crystal & symmetry & case & expt. & method & remark & average volume per atom [Å³ per atom] \\
\hline
CO₂-III & Cmce & - & CO2 (Pa-3): volume = 14.82 Å³/atom (150 K, diffraction) & HSE06+D3 & - & 15.2 \\
VFe & P4/mmm & - & VFe (Pm-3m): volume = 12.32 Å³/atom (diffraction) & PBEsol & - & 11.7 \\
GeBiSbSe₄ & Cm & - & - & rev-vdW-DF2 & - & 26.7 \\
Mg₂CuAl & P6₃/mmc & - & - & LDA & - & 16.7 \\
Sc₂Te₃ & Fddd & ε_biax = +1.5% in the (100) plane & unstrained Sc2Te3 (Fddd): volume = 29.41 Å³/atom (298 K, diffraction) & HSE06 & - & 30.7 \\
Se & P42/mnm & - & Se (P21/c): volume = 28.47 Å³/atom (173 K, diffraction) & r2SCAN+D3(BJ) & doubtful: the k-mesh, or the interpolation on it, may be too coarse & 26.7 \\
InS & P-3m1 & - & InS (Pnnm): volume = 23.29 Å³/atom (diffraction) & PBEsol+D3 & - & 24.7 \\
TaNbPtCo₃ & R3m & - & - & MACE-MPA-0 (machine-learned potential) & - & 13.7 \\
Hg3Mn4S3Te4 & R3m & - & - & r2SCAN & - & 29.2 \\
URh₂Ge₂ & P4/nmm & - & - & PBEsol & not the ground state & 17.1 \\
AuSnSb & P3m1 & - & - & r2SCAN & - & 24.9 \\
PbTi₂RuO₆ & Fm3̄m & 8 GPa & - & r2SCAN & - & 11.4 \\
CaCuAsF & P4/nmm & - & - & PBEsol & - & 16.0 \\
C₁₅H₁₀O₂ & P1̄ & 2 GPa & C15H10O2 (P-1) at ambient pressure: volume = 9.78 Å³/atom (296 K, diffraction) & LDA & - & 7.9 \\
Ag₂AuGa₄ & C2/m & - & - & PBEsol & - & 17.7 \\
C₃₆H₃₂O₄ & P1̄ & 3 GPa & C36H32O4 (P-1) at ambient pressure: volume = 9.74 Å³/atom (293 K, diffraction) & rVV10 & - & 7.9 \\